First-principles data

Within r2SCAN+rVV10, RbB$_2$F$_7$ (P2$_1$) is found to have an E$_f$ of -3.17 eV/atom.

Within DFT-PBEsol, La$_5$Ge$_3$C (P6$_3$/mcm) is found to have a volume of 26.1 A^3/atom.

Within at 0 K, r2SCAN+rVV10, LiVMo$_3$O$_{12}$ (P1) is found to have a maximum clamped Pockels coefficient r^S of 34.59 pm/V, a maximum n³r (clamped) of 488.0 pm/V and a maximum clamped electro-optic figure of merit n³r/ε (ε along the field) of 18.01 pm/V.

Within optB86b-vdW, YRhTe (P6$_3$mc) is found to have a magnetization M of 0.00 μB per atom.

BaGe$_3$ (P6$_3$/mmc) was studied in DFT-r2SCAN, where its E$_f$ equals -0.40 eV/atom.

cesium iodate (CsIO$_3$) (R3m) was studied in r2SCAN+rVV10, where its mean effective mass m* of the heavier charge carrier equals 1.10 m0 and its ⟨m*⟩(heavier carrier)/⟨m*⟩(lighter carrier) equals 1.68.

aluminum diboride (AlB$_2$) (P6/mmm) was studied in isotropic Eliashberg theory in PBEsol, where its isotropic Eliashberg T$_c$ equals 1.4 K.

Within DFT-r2SCAN, KAlSi$_2$O$_6$ (P1) is found to have a volume of 15.3 A^3/atom. Experiment gives KAlSi2O6 (I41/a) a volume of 14.43 Å³/atom (diffraction).